Computed values

DFT-PBEsol run on cubic RhHf3 in Fm-3m, No. 225 finished: volume per atom = 18.5 A^3/atom
PET-OMAD-S (machine-learned potential) run on monoclinic Sn2SrSbAs in C2/m, No. 12 finished: volume per atom = 29.3 A^3/atom
SevenNet-0 (machine-learned potential) run on tetragonal NiIrGe in P4/nmm, No. 129 (remark: doubtful: it relaxed to a cell whose proportions differ from the given one's by over 8%) finished: volume per atom = 14.0 A^3/atom
DFT-r2SCAN run on monoclinic PdBi2 in C2/m, No. 12 finished: volume per atom = 25.2 A^3/atom; vs measured: PdBi2 (I4/mmm): volume 24.46 Å³/atom (diffraction)
r²SCAN-L run on monoclinic Al4Sc3YSi4 in Cm, No. 8 finished: volume per atom = 17.7 A^3/atom
HISS run on tetragonal ZrTa2C2Si in I4mm, No. 107 finished: volume per atom = 14.0 A^3/atom
PBE0 run on rhombohedral Ga3In2P4Sb in R3m, No. 160, +0.8% biaxial strain in the (0001) plane finished: volume per atom = 24.4 A^3/atom
SevenNet-0 (machine-learned potential) run on ZrSe in Cmcm finished: volume per atom = 20.5 A^3/atom
SCAN+rVV10 run on rhombohedral CoRbF6 in R-3m, No. 166 finished: volume per atom = 14.0 A^3/atom
PET-OMat-S+D3(BJ) (machine-learned potential) run on hexagonal ScLaO3 in P-6m2, No. 187 finished: volume per atom = 18.6 A^3/atom; vs measured: ScLaO3 (Pnma): volume 13.31 Å³/atom (diffraction)
DFT-PBEsol run on trigonal SrSiSO6 in P312, No. 149 finished: volume per atom = 11.0 A^3/atom
MACE-MPA-0 (machine-learned potential) run on orthorhombic Ti2ZrO in Cmmm, No. 65 finished: volume per atom = 14.9 A^3/atom